## orthorhombic GeSi5 (Pmma), -2.4% uniaxial deformation along [010], cell otherwise fixed
HSE06@PBE results
calculated smallest valence-to-conduction band gap at the same k-point: 0.973 eV

## orthorhombic Co3Ni2Si10 (cobalt nickel silicide) (Immm)
PET-OMat-S (machine-learned potential) results
remark: without LO-TO splitting
highest optical phonon frequency at Γ: 387 cm⁻¹

## orthorhombic SnO (tin oxide) (Pmn2_1), -2% uniaxial strain parallel to [001]
PBE+D3(BJ) results
direction-averaged hole mass mh (harmonic mean): 0.894 mₑ

## trigonal GeSi5C6 (P3m1)
GGA-PBEsol results
me*: 0.43 mₑ

## monoclinic Nb4AlN5 (niobium aluminum nitride) (C2/m)
GGA-PBE results
volume per atom: 10.4 A^3/atom

## monoclinic CoPdGeSi (Pm)
r2SCAN meta-GGA results
volume per atom: 13.7 A^3/atom

## orthorhombic Ag2S (silver sulfide) (Cmcm), -2.4% (001) biaxial strain
HSE06@PBE results
calculated smallest valence-to-conduction band gap at the same k-point: 2.279 eV
experimental value: unstrained Ag2S (P21/c): band gap 1.0 eV (300 K)

## Fe2PtPdNi4 (Pmmm)
GGA-PBEsol results
unit-cell edge length a: 3.612 Å
b lattice parameter: 3.628 Å
unit-cell parameter c: 7.249 Å
mass per unit volume: 11.33 g/cm^3
mean NN distance: 2.557 Å

## tetragonal RbCuO (rubidium copper oxide) (I4/mmm)
SevenNet-l3i5 (machine-learned potential) results
E_form: -0.97 eV per atom

## tetragonal ordered Sc0.25In0.5Al0.25N (P4mm), +0.8% uniaxial strain parallel to [110]
GGA-PBE results
⟨ε⊥⟩: -0.244 %

## monoclinic ordered MgIn0.5Al1.5O4 (Cm)
PBEsol+D3(BJ) results
me*: 0.34 mₑ

## rhombohedral WC (tungsten carbide) (R3m), -1.2% (0001) biaxial strain
vdW-DF-C09 results
volume per atom: 10.2 A^3/atom
experimental value: unstrained WC (P-6m2): volume 10.38 Å³/atom (diffraction)

## WMo2SnTe8 (tungsten molybdenum tin telluride), 2D form
rev-vdW-DF2 results
electronic DOS in a window of about ±0.2 eV centered on the Fermi energy: 0.440 states/eV per atom

## antifluorite Na2Se, +2% (110) biaxial strain
DFT-LDA results
remark: doubtful
direction-averaged hole mass mh (harmonic mean): 0.677 mₑ

## hexagonal AuScO2 (gold scandium oxide) (P6_3/mmc), (0001) in-plane biaxial strain of +3%, no out-of-plane cell relaxation
HSE06 hybrid DFT results
remark: doubtful: the step to a band edge, which was taken from another method's bands, may not hold here
calculated smallest valence-to-conduction band gap at the same k-point: 3.351 eV

## rhombohedral ordered Sc0.5In0.5N (R-3m)
r2SCAN meta-GGA results
elastic-constant Debye temperature TD: 612.3 K